DFT results

| crystal | space group | method | remark | result | experiment |
|---|---|---|---|---|---|
| HoPd2Ge2 | I4/mmm, No. 139 | PBE | - | shear elastic modulus 32.5 GPa; Young's modulus of elasticity 89 GPa | - |
| CsMnTe2 | I-4m2 | r²SCAN+rVV10 | - | ΔEf -0.8 eV/atom | - |
| MgVICl3 | P2/m, No. 10 | r²SCAN linear response | - | linear-response magnon bandwidth W 109 meV; Weiss constant θ from linear-response Jij -382 K; spin-wave velocity (linear response) 40.4 km s⁻¹ | - |
| K7Si3C32F21 | P1, No. 1 | r²SCAN+rVV10 | - | theoretical minimum direct energy gap 0.61 eV | - |
| Sr3Lu2O2F8 | C2/m | r2SCAN | - | V/N 15 Å³ per atom | - |
| ZrSiO4 (zirconium silicate) | I41/amd, No. 141 | PBE | - | V/N 11 Å³ per atom | volume 10.95 Å³/atom (diffraction) |
| SnIBr | Pnma | HSE06 | - | theoretical minimum direct energy gap 3.06 eV | - |
| BeCr3O6 | Pmn21 | HSE06 | - | V/N 9 Å³ per atom | - |
| LiLaTe2 | P3m1, No. 156 | PBE | - | mass per unit volume 4.76 g/cm³; formation energy with respect to competing phases 35 meV/atom; cohesive energy 4.03 eV/atom | - |
| WRe3B5 | P63mc, No. 186 | PBE | - | magnetic moment per atom 0.0 μ_B/atom | - |
| Cs3GaPb4 | Cmc21 | DD-r²SCANH with spin-orbit coupling | - | DD-r2SCANH minimum direct gap minus fundamental gap 0.00 eV | - |
| Li6Ir2Ga3 | R-3m, No. 166 | r2SCAN | - | V/N 14 Å³ per atom | - |
| LaPt2AlSn | P4/nmm, No. 129 | r2SCAN | - | ΔEf -1.1 eV/atom | - |
| Au2O(SO4) | Cmme, No. 67 | r²SCAN+rVV10 | - | V/N 14 Å³ per atom | - |
| LaBeBO4 | P63, No. 173 | r2SCAN | - | mass per unit volume 5.11 g/cm³; formation energy with respect to competing phases 72 meV/atom; cohesive energy 6.78 eV/atom | - |
| Gd3YSbAs3 | Pm-3m, No. 221 | r2SCAN | - | maximum on-site magnetic moment 7.05 Bohr magnetons; μ0M 0.00 T; absolute spin polarisation at the Fermi level 0.0 %; ferromagnetic stabilization energy relative to the lowest competing magnetic order -5 meV per magnetic atom | - |
| CsSi (cesium monosilicide) | I-4, No. 82 | r²SCAN+rVV10 | - | ΔEf -0.1 eV/atom | - |
| B2CN2 | R3m, No. 160 | r²SCAN+rVV10 | - | mass per unit volume 3.51 g/cm³; formation energy with respect to competing phases 91 meV/atom; cohesive energy 7.02 eV/atom | - |
| Tl2Cu2SiSe4 | C2, No. 5 | the learned potential PET-MAD, at its own relaxed structure and not DFT's | - | V0 (MLIP-relaxed structure) 23.37 Å³ per atom; E_f (MLIP energies, MLIP-relaxed geometries) -0.417 eV/atom; MLIP energy above competing phases (MLIP-relaxed structures) 28 meV/atom | - |
| Pr4S5F2 | C2/m, No. 12 | r2SCAN | - | V/N 22 Å³ per atom | - |
| AgTaCl6 | R3, No. 146 | r²SCAN+rVV10 | - | ΔEf -1.4 eV/atom | - |
| alpha-PdSn2 | - | r2SCAN | - | shear elastic modulus 30 GPa; Young's modulus of elasticity 82 GPa | - |
| Zr5As2Te4 | R-3m, No. 166 | r²SCAN+rVV10 | - | ΔEf -1.2 eV/atom | - |
| AgHg4O4F | C2/c, No. 15 | r²SCAN+rVV10 | - | mass per unit volume 10.53 g/cm³; cohesive energy 2.43 eV/atom | - |
| KSr2PCl2 | P-3m1 | r2SCAN | - | magnetic moment per atom 0.0 μ_B/atom | - |
| Tl2Mn(SeO3)2 | R-3m, No. 166 | r2SCAN | - | V/N 16 Å³ per atom | - |
| KLi2Gd2As3 | R-3m, No. 166 | r2SCAN | - | maximum on-site magnetic moment 7.03 Bohr magnetons; μ0M 0.00 T; ferromagnetic stabilization energy relative to the lowest competing magnetic order -4 meV per magnetic atom | - |
| LaNiF7 | P21, No. 4 | r2SCAN | - | ΔEf -2.9 eV/atom | - |
| CsFeGeO4 | Cc, No. 9 | r2SCAN | - | ΔEf -1.8 eV/atom | - |
| Ti3Mn2Sb3O | P63/mcm | r2SCAN | - | ΔEf -0.8 eV/atom | - |
| TlBa2MnO5 | Ima2, No. 46 | r²SCAN+U | - | V/N 16 Å³ per atom | - |
| glaserite-type K3TmV2O8 | - | r2SCAN | 4f moments left out | magnetic moment per atom 0.0 μ_B/atom | - |